Computed values

formula; symmetry; system; method; remark; result; measured
Co3NiPd2; Pm, monoclinic; -; DFT (r2SCAN); -; magnetic moment per atom 1.22 μ_B/atom; -
CsY3Hf2O9; R-3m, rhombohedral; -; r2SCAN+rVV10; -; calculated E_gap 3.30 eV; -
Ca9Zn(AsO4)6(O2); P1, triclinic; -; hybrid DFT (HSE06); -; "calculated minimum direct band gap 4.23 eV; calculated E_g (with SOC) 4.22 eV"; -
FeCo4Al3; P4/mmm, tetragonal; -; DFT (r2SCAN); -; bulk modulus 192 GPa; -
LiBaAlAs2 (001) surface; Fddd, orthorhombic; -; DFT (r2SCAN); -; surface energy per unit area 0.57 J/m²; -
Ba2Sr2HfZr3O12; P21/c; -; DFT (r2SCAN); -; V/N 14.3 Å3/atom; -
ordered Cs0.5Li0.5Sn; P63/mmc, hexagonal; -; r2SCAN+rVV10; -; V/N 37.2 Å3/atom; -
MnFeGe (10-11) surface; P-62m, hexagonal; -; DFT (r2SCAN); -; work function φ 4.22 eV; -
Ba2Nd2Fe4O11; Cmmm, orthorhombic; -; r2SCAN+U; 4f moments left out; magnetic moment per atom 0.00 μ_B/atom; -
Li4Pt7As6; Im-3m, cubic; -; DFT (r2SCAN); -; V/N 16.1 Å3/atom; -
NaSr2IrO6; P21/c; -; DFT (r2SCAN); -; "ΔE for O2 release 0.69 eV per molecule; first-step weight loss due to O2 release 1.8 %"; -
chalcopyrite CuFeS2; -; -; DFT (r2SCAN); -; calculated E_gap 0.48 eV; band gap = 0.53 eV
KTmZrSe4; P2/c; gap: HSE06, wavelength: 589, thickness: 500; r2SCAN+rVV10 with independent particles and HSE06's gap, where absorption reaches 1 per μm; 0.55 eV above the gap; photon energy at α = 1 × 10⁴ cm⁻¹ 2.41 eV; -
m-LaNbO4; -; -; DFT (PBEsol); -; "crystal density 6.03 g/cm³; E_hull (compound itself excluded from the hull) -71 meV atom⁻¹"; density = 5.906 g/cm³ (monoclinic, powder, X-ray density, XRD unit cell)
ZnSiS3; C2/m, monoclinic; -; hybrid DFT (HSE06); -; formation enthalpy -0.78 eV atom⁻¹; -
CaPd4Al; P4/mmm, tetragonal; -; DFT (r2SCAN); -; formation enthalpy -0.74 eV atom⁻¹; -